Calculated properties

crystal, space group, case, measured, method, remark, result
YGaN2, R-3m, -, -, GW (G0W0 from PBE), -, "computed direct gap Eg,dir 2.766 eV"
orthorhombic NbWO₄, "Cmmm, orthorhombic", -, -, GGA-PBE, -, softest optical mode frequency at q = 0 (negative if unstable) 134.7 cm⁻¹
trigonal Cd₆SeTe₅, "P3m1, trigonal", -, -, Stillinger-Weber (force field), -, volume per atom 32.9 A^3/atom
rutile-type ZrO2, P42/mnm, -, "ZrO2 (P21/c): volume = 11.73 Å³/atom (298 K, diffraction)", RPBE, -, volume per atom 13.3 A^3/atom
hexagonal IrAgGa₆, "P6̄m2, hexagonal", at 6 GPa, -, PET-OMAD-S (machine-learned potential), -, volume per atom 16.1 A^3/atom
"cubic iron(II,III) oxide", -, -, "ordered moment = 3.7 μB (powder, for Fe, 298 K, B (octahedral) site, room temperature uncertain)", r2SCAN meta-GGA, -, average DOS within approximately ±0.4 eV of the Fermi level 0.431 states/eV per atom; near-EF spin polarization -78.70 %; maximum site-projected spin moment 3.792 μ_B
Ag, Fm-3m, at 3 GPa, "Ag (Fm-3m) at ambient pressure: volume = 17.05 Å³/atom (293 K, diffraction)", LAK, -, volume per atom 18.7 A^3/atom
orthorhombic WMo, "Cmmm, orthorhombic", -, -, DFT-LDA, -, softest optical mode frequency at q = 0 (negative if unstable) 142.8 cm⁻¹
tetragonal Ba₂TiSnO₆, "P4/mmm, tetragonal", at 5 GPa, -, GGA-PBEsol, -, volume per atom 13.0 A^3/atom
monoclinic manganese(II) bromide (MnBr₂), "C2/m, monoclinic", at 1.5 GPa, -, vdW-DF-C09, -, volume per atom 24.0 A^3/atom
trigonal NbWMo₂Se₈, "P3m1, trigonal", -3% biaxial strain in the (0001) plane, -, GFN1-xTB (tight binding), -, volume per atom 18.1 A^3/atom
full-Heusler LiPd₂Si, -, -, -, PET-OMAD-S (machine-learned potential), -, Voigt–Reuss–Hill shear modulus 34.46 GPa; Hill Young's modulus EH 96.15 GPa; elastic constant C11 164.4 GPa; elastic constant C12 147.1 GPa; elastic constant C44 78.21 GPa; Poisson's ratio νH in the Hill approximation 0.395
monoclinic GaAl₂BP₄, "Pm, monoclinic", -, -, GGA-PBE, -, ΔEf -0.36 eV/atom
orthorhombic AlGaPAs, "Pmc2₁, orthorhombic", at 1 GPa, -, GGA-PBEsol, -, "computed direct gap Eg,dir 1.222 eV"
GeSSe, P3m1, -, -, PET-OMat-S+D3(BJ) (machine-learned potential), without LO-TO splitting, highest Γ-point phonon frequency 348 cm⁻¹
tetragonal silica (SiO₂), "I4₁/amd, tetragonal", -, -, SCAN, -, direction-averaged hole mass mh (harmonic mean) 2.417 mₑ